DFT results

With PBE, we obtain for InAlAsP [Pmn21] a theoretical smallest direct gap of 1.311 eV. Calculations on TlAuSe [No. 123] (at 15 gigapascals) with PBEsol yield a lattice constant a of 3.508 Å, a lattice constant c of 5.481 Å, a density of 11.83 g/cm³, a mean distance to the nearest neighbour of 2.567 Å and a mean distance from the Au site to its 4 nearest neighbours of 2.481 Å. With PET-OMAD-S (machine-learned potential), we obtain for Si₅C₃Ge₂ [No. 160] (sheared by +3.38% between the [0001] and [11̄00] axes) an energy relative to the unstrained cell of 2.888 meV/atom and a shear stress of 1.938 GPa. With MACE-MPA-0 (machine-learned potential), we obtain for In₃GaP₄ [No. 8] (cell parameters taken from In₃GaAs₄) a lowest optical phonon at the zone centre (negative if imaginary) of 65.32 cm⁻¹. Calculations on Mn₃WP₂As₂ [No. 6] ((001) plane strained biaxially by +2.4%) with PET-OMat-S (machine-learned potential) yield an energy relative to the unstrained cell of 10.85 meV/atom and a mean in-plane stress, positive in tension of 4.961 GPa. Calculations on GeSiO₄ [No. 5] with optB88-vdW (remark: doubtful) yield a hole mass (harmonic mean over directions) of 3.528 m_e. With rev-vdW-DF2, we obtain for Bi₂CoAlO₆ [No. 25] ((001) plane strained biaxially by -0.8%) (remark: not the ground state) a lattice constant a of 3.652 Å, a lattice constant b of 7.323 Å, a lattice constant c of 4.729 Å, a density of 7.877 g/cm³, a mean distance to the nearest neighbour of 1.927 Å and a shortest distance from Bi to its first shell of neighbours of 2.281 Å. With PET-OMat-S (machine-learned potential), we obtain for CdPtInPb [No. 216] an elastic constant C11 of 58.69 GPa, an elastic constant C12 of 67.20 GPa and an elastic constant C44 of -79.79 GPa. Calculations on fluorite-type cobalt disilicide [No. 225] ((110) plane strained biaxially by -1.6%) with GFN1-xTB (tight binding) yield an energy relative to the unstrained cell of 5.524 meV/atom and a mean in-plane stress, positive in tension of -4.239 GPa. Calculations on Bi₄Sb₂Te₅Se [No. 156] ((0001) plane strained biaxially by +2%) with SevenNet-0+D3(BJ) (machine-learned potential) yield an energy relative to the unstrained cell of 3.161 meV/atom and a mean in-plane stress, positive in tension of 0.778 GPa. With PET-OMat-S (machine-learned potential), we obtain for AgAuPdSn [No. 6] an energy of formation of -0.22 eV per atom. Calculations on MgCdS2 [R-3m] (at 4 GPa) with r²SCAN+D3(BJ) yield a volume of 17.9 Å³ per atom. With PET-OMat-S (machine-learned potential), we obtain for Co₂AgPd [No. 10] (+0.5% uniaxial strain parallel to [001]) a volume of 13.9 Å³ per atom. Calculations on CsCl-type ZrPd with PBE yield a density of states within about 0.2 eV of the Fermi level of 1.185 states/eV per atom and a mean Fermi velocity of 4.790 10⁵ m/s. Calculations on cotunnite (lead chloride) (under biaxial strain of +3.6% in the (010) plane, other dimensions fixed) with PBEsol yield a hole mass (harmonic mean over directions) of 3.599 m_e, an energy relative to the unstrained cell of 8.855 meV/atom and a mean in-plane stress, positive in tension of 1.448 GPa. Calculations on MoReS4 [P-6m2] (at 3 GPa) with rev-vdW-DF2 yield a lattice constant a of 3.129 Å, a lattice constant c of 11.83 Å, a density of 6.797 g/cm³, a mean distance to the nearest neighbour of 2.401 Å, a shortest distance from Mo to its first shell of neighbours of 2.399 Å and a longest distance from Mo to its first shell of neighbours of 2.399 Å. Calculations on Al2SeS [P-3m1] (on the lattice of Ga2SeS) with MACE-MPA-0+D3(BJ) (machine-learned potential) yield a lowest optical phonon at the zone centre (negative if imaginary) of 31.99 cm⁻¹. With PBEsol, we obtain for ZrSi₅N₈ [No. 166] a mean electron mass of 0.47 electron masses. With PBEsol, we obtain for B₅P₃As₂ [No. 44] a theoretical band gap of 0.95 eV. Calculations on CuAlGaSe₄ [No. 82] with PET-MAD-S 1.6 (machine-learned potential) yield an energy of formation of -0.65 eV per atom. With PBEsol, we obtain for zinc blende cadmium sulfide [No. 216] (under biaxial strain of +1.5% in the (111) plane, other dimensions fixed) a mean distance to the nearest neighbour of 2.546 Å, a shortest distance from S to its first shell of neighbours of 2.546 Å and a longest distance from S to its first shell of neighbours of 2.553 Å. Calculations on RbNaPb₂Cl₆ [No. 123] (at 1.5 gigapascals) with HSE06+D3(BJ) yield a theoretical band gap of 2.04 eV. With r2SCAN, we obtain for Si₂GeP₄ [No. 11] (remark: doubtful: the gap is so narrow that the bands may be crossed or inverted) a theoretical smallest direct gap of 0.097 eV. With PBE, we obtain for hexagonal cadmium telluride [No. 186] ((0001) plane strained biaxially by +1.6%) an energy relative to the unstrained cell of 1.472 meV/atom and a mean in-plane stress, positive in tension of 1.044 GPa. Calculations on Cr3NiBi4 [P-3m1] with SevenNet-l3i5 (machine-learned potential) yield a lowest optical phonon at the zone centre (negative if imaginary) of 46.19 cm⁻¹. With r2SCAN, we obtain for SnSi2CGe2 [Cm] (+3.38% shear strain between [001] and [010]) a density of states within about 0.2 eV of the Fermi level of 0.114 states/eV per atom, an energy relative to the unstrained cell of 5.009 meV/atom and a shear stress of 2.524 GPa. Calculations on Zr2Mo5CrN8 [P2/m] with r2SCAN yield a lattice constant a of 4.987 Å, a lattice constant b of 2.915 Å, a lattice constant c of 11.35 Å, a density of 8.315 g/cm³, a mean distance to the nearest neighbour of 2.149 Å and a β of the conventional cell of 90.19 °. With r2SCAN, we obtain for Hf₂Ti₅IrSi₈ [No. 6] a density of states within about 0.4 eV of the Fermi level of 0.449 states/eV per atom. With PBEsol, we obtain for Sn₈Ge₇C [No. 216] a density of 5.714 g/cm³, a mean distance to the nearest neighbour of 2.514 Å, a lattice constant a of 11.96 Å and a mean distance from the Sn site to its first shell of neighbours of 2.546 Å. Calculations on CdZn3Se4 [P-43m] (+1.6% biaxial strain in the (001) plane) with GLLB-SC yield a mean electron mass of 0.11 electron masses. Calculations on cubic aluminum antimonide with PBE yield a volume of 30.1 Å³ per atom. As measured, AlSb (F-43m) has a volume of 28.86 Å³/atom (diffraction). With PET-OMAD-S (machine-learned potential), we obtain for AlW [No. 156] a volume of 15.5 Å³ per atom.